crystal  space group  system  theory  remark  result  measured
RbBeAs  P6₃/mmc, #194  in the unit cell of RbBeP  HSE06 hybrid DFT  -  mean distance to the nearest neighbour 2.611 Å; mean distance from the As site to its 3 nearest neighbours 2.167 Å  -
Zn₄SSe₃  Amm2, #38  -1.5% [010] uniaxial strain  r2SCAN meta-GGA  -  volume 21.8 Å³ per atom  -
Hf₃Sc₂In₃  Immm, #71  -  SOGGA  doubtful: it includes the strain energy of another functional's geometry  formation energy -0.25 eV per atom  -
HfZrSbAs  P3m1, #156  -  GGA-PBEsol  -  formation energy -0.95 eV per atom  -
PdSe2  Pa-3  +2% uniaxial strain along [010]  DFT-LDA  -  calculated band gap 0.00 eV  unstrained PdSe2 (layered pentagonal, Pbca): band gap = 0.49 eV (300 K, photoconductor spectral response)
C₆H₂Cl₄  P2₁/c, #14  -  r²SCAN+D3(BJ)  doubtful: it includes the strain energy of another functional's geometry  formation energy -0.15 eV per atom  -
orthorhombic perovskite KNbO₃  -  external pressure of 7.5 GPa  r2SCAN meta-GGA  -  calculated smallest direct gap 3.071 eV  -
Sc₂OsAu  P4/mmm, #123  -  HSE06 hybrid DFT  without LO-TO splitting  highest zone-center phonon frequency 327 cm⁻¹  -
EuRh2  Fd-3m  -3.6% biaxial strain in the (001) plane, other dimensions held  GGA-PBEsol  -  mean distance to the nearest neighbour 2.709 Å; shortest distance from Eu to its first shell of neighbours 3.010 Å; longest distance from Eu to its first shell of neighbours 3.173 Å  -
Mg₃Pb₄S₇  R3̄m, #166  external pressure of 6 GPa  GGA-PBEsol  -  volume 20.4 Å³ per atom  -
Ni₃B₂  Immm, #71  -  GGA-PBEsol  -  lowest optical phonon at the zone centre (negative if imaginary) 194.7 cm⁻¹  -
SrCu2SiSe4  I222  -  evGW@r²SCAN  -  calculated smallest direct gap 1.354 eV; median energy of the optical transitions 6.167 eV  -